SrCaYBiO₆ (P1̄, No. 2) by HSE06 -> calculated smallest valence-to-conduction band separation at the same k-point 3.97 eV
PdSbO₄ (P2₁/c, No. 14) by HSE06 -> calculated smallest valence-to-conduction band separation at the same k-point 1.39 eV
K₂PbBi₂ (C2/m, No. 12) by HSE06 -> calculated smallest valence-to-conduction band separation at the same k-point 0.33 eV
Ca₃In₂Ge₃O₁₂ (Ia3̄d, No. 230) by HSE06 -> calculated smallest valence-to-conduction band separation at the same k-point 4.60 eV
thulium orthoferrite (Pnma, No. 62) by HSE06 (remark: 4f levels left out) -> calculated smallest valence-to-conduction band separation at the same k-point 3.67 eV
monoclinic copper germanium sulfide (Cc, No. 9) by HSE06 -> calculated smallest valence-to-conduction band separation at the same k-point 1.24 eV; vs experimental value: band gap = 1.59 eV (exciton photoluminescence)
InGa3N4 (P-43m) by HSE06 -> calculated smallest valence-to-conduction band separation at the same k-point 2.14 eV; vs experimental value: InGa3N4 (alloy, P63mc): band gap = 2.55 eV (film, 105 nm, 295 K, optical transmission)
BeSnSb₂ (I4̄2d, No. 122) by r2SCAN+rVV10 -> calculated smallest valence-to-conduction band separation at the same k-point 0.45 eV, calculated E_gap with SO coupling 0.00 eV
scheelite-type lutetium orthovanadate (I4₁/a, No. 88) by r²SCAN -> calculated smallest valence-to-conduction band separation at the same k-point 2.94 eV; vs experimental value: LuVO4 (I41/amd): band gap = 3.79 eV (normal-incidence reflectance maximum)
MgCdBr₄ (R3̄m, No. 166) by HSEsol -> calculated smallest valence-to-conduction band separation at the same k-point 4.47 eV, theoretical density 4.35 g/cc, energy above the convex hull of competing phases 5 meV per atom
CsLaCdSe₃ (Cmcm, No. 63) by HSE06 -> calculated smallest valence-to-conduction band separation at the same k-point 3.04 eV
Rb₂CaF₄ (I4/mmm, No. 139) by HSE06 -> calculated smallest valence-to-conduction band separation at the same k-point 8.17 eV
Y3Ru(PO4)4 (P1) by HSEsol -> calculated smallest valence-to-conduction band separation at the same k-point 3.10 eV, theoretical density 4.74 g/cc, energy above the convex hull of competing phases 111 meV per atom
Na₂AuSb (Cmcm, No. 63) by HSE06 -> calculated smallest valence-to-conduction band separation at the same k-point 0.72 eV, calculated E_gap with SO coupling 0.55 eV
BaSm₄Si₃O₁₂Se (P6₃, No. 173) by HSE06 (remark: 4f levels left out) -> calculated smallest valence-to-conduction band separation at the same k-point 3.60 eV, calculated E_gap with SO coupling 3.57 eV
Ge₂N₃H (Cmc2₁, No. 36) by HSE06 -> calculated smallest valence-to-conduction band separation at the same k-point 4.78 eV, calculated E_gap with SO coupling 4.56 eV
Ba4TiP4 (P-43n) by HSE06 -> calculated smallest valence-to-conduction band separation at the same k-point 1.68 eV, calculated E_gap with SO coupling 1.66 eV
L-Mg₂NF by HSE06 -> calculated smallest valence-to-conduction band separation at the same k-point 3.67 eV
Li₄PdCrO₆ (C2, No. 5) by HSE06 -> calculated smallest valence-to-conduction band separation at the same k-point 2.44 eV
LiLa(CN₂)₂ (P2₁/m, No. 11) by HSE06 -> calculated smallest valence-to-conduction band separation at the same k-point 4.39 eV, calculated E_gap with SO coupling 4.28 eV, theoretical density 3.67 g/cc, energy above the convex hull of competing phases 8 meV per atom
NiGa2O4 (Imma) by HSE06 -> calculated smallest valence-to-conduction band separation at the same k-point 3.12 eV, theoretical density 6.17 g/cc, energy above the convex hull of competing phases 5 meV per atom; vs experimental value: NiGa2O4 (alloy, Fd-3m): band gap = 3.8 eV (film, spectroscopic ellipsometry)
K2In2B2P4O16(OH)2 (P-1) by HSE06 -> calculated smallest valence-to-conduction band separation at the same k-point 6.34 eV
LaAs₂P₃ (P2₁/m, No. 11) by HSE06 -> calculated smallest valence-to-conduction band separation at the same k-point 1.00 eV, calculated E_gap with SO coupling 0.28 eV, theoretical density 4.77 g/cc, energy above the convex hull of competing phases 72 meV per atom
SrLa2WO7 (P21/c) by HSE06 -> calculated smallest valence-to-conduction band separation at the same k-point 4.53 eV
Sc₂Zr₈O₁₉ (P4̄m2, No. 115) by HSE06 -> calculated smallest valence-to-conduction band separation at the same k-point 4.26 eV
silver bismuth tungstate (C2/m, No. 12) by HSE06 -> calculated smallest valence-to-conduction band separation at the same k-point 4.08 eV, theoretical density 8.19 g/cc, energy above the convex hull of competing phases -8 meV per atom
BaCaTe4 (P4/nbm) by HSE06 -> calculated smallest valence-to-conduction band separation at the same k-point 1.55 eV, calculated E_gap with SO coupling 0.79 eV
CaY₂Ge₄O₁₂ (P4/nbm, No. 125) by HSE06 -> calculated smallest valence-to-conduction band separation at the same k-point 5.32 eV, calculated E_gap with SO coupling 5.29 eV, theoretical density 4.53 g/cc, energy above the convex hull of competing phases 26 meV per atom
magnesium zirconate (R3̄, No. 148) by HSE06 -> calculated smallest valence-to-conduction band separation at the same k-point 6.22 eV, calculated E_gap with SO coupling 6.20 eV
VSCl (Pmmn, No. 59) by HSE06+D3 -> calculated smallest valence-to-conduction band separation at the same k-point 1.79 eV, theoretical density 3.34 g/cc, energy above the convex hull of competing phases 57 meV per atom
BiInO₄ (P2₁/c, No. 14) by r²SCAN -> calculated smallest valence-to-conduction band separation at the same k-point 0.19 eV
lithium magnesium germanate (Pc, No. 7) by HSE06 -> calculated smallest valence-to-conduction band separation at the same k-point 5.87 eV, calculated E_gap with SO coupling 5.87 eV; vs experimental value: Li2MgGeO4 (orthorhombic Pmn2_1, Pmn21): band gap = 5.47 eV (powder, 300 K, diffuse reflectance spectroscopy)